{"compound": "NbMoS₂Se₂", "space_group": "P3m1, trigonal", "system": "-0.8% isotropic strain within the (0001) plane", "method": "PBE+D3(BJ)", "volume [Å³ per atom]": 18.9}
{"compound": "InS", "space_group": "Fm3̄m, cubic", "system": "with the lattice vectors of GdS", "method": "PBEsol", "mean distance to the nearest neighbour [Å]": 2.760, "mean distance from the In site to its 6 nearest neighbours [Å]": 2.760}
{"compound": "Au2CoSn", "space_group": "Fm-3m", "method": "PBEsol", "remark": "not the ground state", "density of states within about 0.2 eV of the Fermi level [states/eV per atom]": 1.158, "mean Fermi velocity [10⁵ m/s]": 2.640, "spin polarisation near the Fermi level [%]": -62.17, "largest spin moment on one atom [μB]": 1.408}
{"compound": "TiS₂", "space_group": "P3̄m1, trigonal", "system": "with the lattice vectors of SnS₂", "method": "PBE+D3(BJ)", "bulk modulus [GPa]": 9, "experimental value": "TiS2 (P-3m1): bulk modulus 45.9 GPa (by x-ray diffraction under pressure)"}